Computed values

r2SCAN run on HgSe2Zn (space group P3m1, No. 156) finished: a-axis lattice constant = 4.163 Å, lattice parameter c = 13.87 Å, volumetric mass density = 6.764 g/cm^3, mean nearest-neighbour distance = 2.530 Å
r2SCAN run on Zn3CdO2S2 (space group C2), +2% biaxial strain in the (001) plane finished: a-axis lattice constant = 11.36 Å, lattice constant b = 5.152 Å, lattice parameter c = 5.008 Å, volumetric mass density = 5.068 g/cm^3, mean nearest-neighbour distance = 2.110 Å, shortest center-to-vertex distance in the Cd coordination polyhedron = 2.225 Å
r2SCAN run on NbV3Ni8 (space group Immm), +0.5% biaxial strain in the (001) plane finished: a-axis lattice constant = 4.305 Å, lattice constant b = 7.699 Å, lattice parameter c = 8.549 Å, volumetric mass density = 8.383 g/cm^3, mean nearest-neighbour distance = 2.444 Å, shortest center-to-vertex distance in the Nb coordination polyhedron = 2.501 Å
r2SCAN run on Mg2Ti3 (space group R-3m, No. 166), -2.4% biaxial strain in the (0001) plane finished: a-axis lattice constant = 4.629 Å, lattice parameter c = 14.82 Å, volumetric mass density = 3.482 g/cm^3, mean nearest-neighbour distance = 2.844 Å, shortest center-to-vertex distance in the Ti coordination polyhedron = 2.831 Å, longest Ti–neighbour distance in the first coordination sphere = 3.016 Å
r2SCAN run on Ga2O3 (space group Pbcn) finished: a-axis lattice constant = 7.350 Å, lattice constant b = 4.996 Å, lattice parameter c = 5.110 Å, volumetric mass density = 6.634 g/cm^3, mean nearest-neighbour distance = 1.935 Å, mean separation ⟨d⟩ between gallium and its 6 closest neighbors = 2.007 Å [measured: Ga2O3 (alpha, R-3c): density = 6.44 g/cm³]
r2SCAN run on As4In5P (space group Imm2, No. 44) finished: a-axis lattice constant = 4.293 Å, lattice constant b = 21.46 Å, lattice parameter c = 6.062 Å, volumetric mass density = 5.381 g/cm^3, mean nearest-neighbour distance = 2.611 Å
r2SCAN run on Ca2O7Ta2 (space group C2/m, No. 12) finished: a-axis lattice constant = 6.708 Å, lattice constant b = 9.699 Å, lattice parameter c = 5.514 Å, volumetric mass density = 5.220 g/cm^3, mean nearest-neighbour distance = 1.941 Å, lattice angle β of the conventional cell = 100.7 degrees
PBEsol run on BrClH4MgO2 (space group Cm, No. 8) finished: a-axis lattice constant = 9.006 Å, lattice constant b = 8.391 Å, lattice parameter c = 3.776 Å, volumetric mass density = 2.224 g/cm^3, mean nearest-neighbour distance = 1.374 Å, lattice angle β of the conventional cell = 113.2 degrees
r2SCAN run on CuAu-ordered AlCuS2, at 3 GPa finished: a-axis lattice constant = 3.672 Å, lattice parameter c = 5.257 Å, volumetric mass density = 3.622 g/cm^3, mean nearest-neighbour distance = 2.255 Å, shortest center-to-vertex distance in the Cu coordination polyhedron = 2.264 Å, longest Cu–neighbour distance in the first coordination sphere = 2.264 Å [measured: AlCuS2 (chalcopyrite, I-42d) at ambient pressure: density = 3.47 g/cm³]
HSE06 run on Y2Ge2O7 (space group C2/m), -1% biaxial strain in the (001) plane finished: a-axis lattice constant = 6.905 Å, lattice constant b = 9.067 Å, lattice parameter c = 5.013 Å, volumetric mass density = 4.706 g/cm^3, mean nearest-neighbour distance = 1.832 Å, shortest center-to-vertex distance in the Ge coordination polyhedron = 1.742 Å
HSE06+D3 run on Br2HfS2 (space group P-1, No. 2) finished: a-axis lattice constant = 6.700 Å, lattice constant b = 6.846 Å, lattice parameter c = 7.380 Å, volumetric mass density = 5.023 g/cm^3, mean nearest-neighbour distance = 2.405 Å, mean separation ⟨d⟩ between bromine and its 2 closest neighbors = 2.732 Å
r2SCAN run on Ni3PdSi4 (space group Amm2, No. 38), -1% biaxial strain in the (100) plane finished: a-axis lattice constant = 3.342 Å, lattice constant b = 6.091 Å, lattice parameter c = 9.416 Å, volumetric mass density = 6.841 g/cm^3, mean nearest-neighbour distance = 2.317 Å, shortest center-to-vertex distance in the Si coordination polyhedron = 2.303 Å
r2SCAN run on BaMgSi (space group Pnma, No. 62) finished: a-axis lattice constant = 8.225 Å, lattice constant b = 4.784 Å, lattice parameter c = 8.473 Å, volumetric mass density = 3.780 g/cm^3, mean nearest-neighbour distance = 3.014 Å [measured: BaMgSi (anti-PbFCl type, P4/nmm): density = 3.81 g/cm³ (directly measured density)]
r2SCAN run on Au5Sn (space group R32, No. 155) finished: a-axis lattice constant = 5.130 Å, lattice parameter c = 14.52 Å, volumetric mass density = 16.61 g/cm^3, mean nearest-neighbour distance = 2.930 Å, shortest center-to-vertex distance in the Au coordination polyhedron = 2.918 Å, longest Au–neighbour distance in the first coordination sphere = 2.989 Å [measured: a = 5.092, c = 14.333 Å (diffraction), density = 17.08 g/cm³ (ζ', hcp)]
r2SCAN run on L12-ordered CuPt3 finished: a-axis lattice constant = 3.863 Å, volumetric mass density = 18.68 g/cm^3, mean nearest-neighbour distance = 2.732 Å, mean separation ⟨d⟩ between platinum and its 12 closest neighbors = 2.732 Å
r2SCAN run on LaPt2ScZn (space group I-4m2, No. 119), -3% biaxial strain in the (001) plane finished: a-axis lattice constant = 3.970 Å, lattice parameter c = 12.86 Å, volumetric mass density = 10.48 g/cm^3, mean nearest-neighbour distance = 2.773 Å, shortest center-to-vertex distance in the Zn coordination polyhedron = 2.681 Å, longest Zn–neighbour distance in the first coordination sphere = 2.807 Å
r2SCAN run on Au2CuPd6Zn3 (space group Cmmm, No. 65), at 5 GPa finished: a-axis lattice constant = 4.084 Å, lattice constant b = 12.25 Å, lattice parameter c = 6.814 Å, volumetric mass density = 12.59 g/cm^3, mean nearest-neighbour distance = 2.599 Å, shortest center-to-vertex distance in the Pd coordination polyhedron = 2.547 Å
r2SCAN run on AuBrCa2O2 (space group R-3m, No. 166) finished: a-axis lattice constant = 3.810 Å, lattice parameter c = 28.59 Å, volumetric mass density = 5.391 g/cm^3, mean nearest-neighbour distance = 2.283 Å
r2SCAN run on AsBr6Li2Na (space group R-3, No. 148) finished: a-axis lattice constant = 6.743 Å, lattice parameter c = 20.60 Å, volumetric mass density = 3.630 g/cm^3, mean nearest-neighbour distance = 2.697 Å
r2SCAN run on PdV (space group P4/nmm, No. 129) finished: a-axis lattice constant = 3.053 Å, lattice parameter c = 6.070 Å, volumetric mass density = 9.240 g/cm^3, mean nearest-neighbour distance = 2.566 Å, mean separation ⟨d⟩ between vanadium and its 14 closest neighbors = 2.787 Å
PBEsol run on CoMn2Ni (space group I-4m2, No. 119) (remark: doubtful) finished: a-axis lattice constant = 3.482 Å, lattice parameter c = 7.070 Å, volumetric mass density = 8.814 g/cm^3, mean nearest-neighbour distance = 2.462 Å, mean separation ⟨d⟩ between manganese and its 12 closest neighbors = 2.475 Å
r2SCAN run on CaCl4K2 (space group C2/m, No. 12), +2% biaxial strain in the (010) plane finished: a-axis lattice constant = 13.62 Å, lattice constant b = 4.032 Å, lattice parameter c = 8.664 Å, volumetric mass density = 2.078 g/cm^3, mean nearest-neighbour distance = 2.875 Å, shortest center-to-vertex distance in the K coordination polyhedron = 3.216 Å
HSE06 run on ILaN2Th (space group P2_1/m, No. 11), at 1 GPa finished: a-axis lattice constant = 7.462 Å, lattice constant b = 4.273 Å, lattice parameter c = 8.297 Å, volumetric mass density = 6.862 g/cm^3, mean nearest-neighbour distance = 2.539 Å, shortest center-to-vertex distance in the La coordination polyhedron = 2.385 Å
r²SCAN+D3(BJ) run on Hf3S6Se2Ta (space group C2/m, No. 12) finished: a-axis lattice constant = 11.96 Å, lattice constant b = 7.159 Å, lattice parameter c = 6.213 Å, volumetric mass density = 6.657 g/cm^3, mean nearest-neighbour distance = 2.516 Å, lattice angle β of the conventional cell = 90.01 degrees
r2SCAN run on AlB3P2Sb2 (space group Cmm2, No. 35), at 3 GPa finished: a-axis lattice constant = 7.094 Å, lattice constant b = 7.265 Å, lattice parameter c = 5.147 Å, volumetric mass density = 4.568 g/cm^3, mean nearest-neighbour distance = 2.130 Å, shortest center-to-vertex distance in the P coordination polyhedron = 2.032 Å
r2SCAN run on beta-BMo (space group Cmcm, No. 63), +0.5% biaxial strain in the (010) plane finished: a-axis lattice constant = 3.162 Å, lattice constant b = 8.464 Å, lattice parameter c = 3.098 Å, volumetric mass density = 8.554 g/cm^3, mean nearest-neighbour distance = 2.089 Å, shortest center-to-vertex distance in the B coordination polyhedron = 1.852 Å [measured: BMo (Cmcm): a = 3.142, b = 8.496, c = 3.072 Å (on the paper's own axes); unstrained BMo (β, Cmcm): density = 8.4 g/cm³]
r2SCAN run on F6InThTl (space group P-6, No. 174), +1.5% biaxial strain in the (0001) plane finished: a-axis lattice constant = 6.956 Å, lattice parameter c = 3.813 Å, volumetric mass density = 6.913 g/cm^3, mean nearest-neighbour distance = 2.454 Å, shortest center-to-vertex distance in the In coordination polyhedron = 2.767 Å, longest In–neighbour distance in the first coordination sphere = 3.045 Å
r2SCAN run on TiPtSi (space group F-43m), at 6 GPa finished: a-axis lattice constant = 5.810 Å, volumetric mass density = 9.180 g/cm^3, mean nearest-neighbour distance = 2.516 Å, shortest center-to-vertex distance in the Si coordination polyhedron = 2.516 Å, longest Si–neighbour distance in the first coordination sphere = 2.516 Å, ΔV/V = -3.058 %
r2SCAN run on B5N3PAs (space group Imm2), at 8 GPa finished: a-axis lattice constant = 2.836 Å, lattice constant b = 2.847 Å, lattice parameter c = 20.04 Å, volumetric mass density = 4.145 g/cm^3, mean nearest-neighbour distance = 1.712 Å, shortest center-to-vertex distance in the B coordination polyhedron = 1.644 Å
r2SCAN run on AuMg4Pd2Rh (space group R-3m, No. 166), -2% uniaxial strain along [0001] finished: a-axis lattice constant = 4.491 Å, lattice parameter c = 21.48 Å, volumetric mass density = 8.099 g/cm^3, mean nearest-neighbour distance = 2.646 Å, shortest center-to-vertex distance in the Rh coordination polyhedron = 2.622 Å, longest Rh–neighbour distance in the first coordination sphere = 2.724 Å
r²SCAN+D3(BJ) run on AgCNO (space group Cmcm, No. 63) finished: a-axis lattice constant = 3.678 Å, lattice constant b = 10.94 Å, lattice parameter c = 5.831 Å, volumetric mass density = 4.243 g/cm^3, mean nearest-neighbour distance = 1.433 Å, shortest center-to-vertex distance in the N coordination polyhedron = 1.176 Å [measured: a = 3.88, b = 10.752, c = 5.804 Å (crystal structure redetermination, on the paper's own axes), density = 4.107 g/cm³ (orthorhombic, single crystal, X-ray density, X-ray diffraction)]
r2SCAN run on AuGaNi2 (space group P4/mmm, No. 123) finished: a-axis lattice constant = 3.804 Å, lattice parameter c = 3.572 Å, volumetric mass density = 12.34 g/cm^3, mean nearest-neighbour distance = 2.609 Å, shortest center-to-vertex distance in the Ga coordination polyhedron = 2.609 Å, longest Ga–neighbour distance in the first coordination sphere = 2.690 Å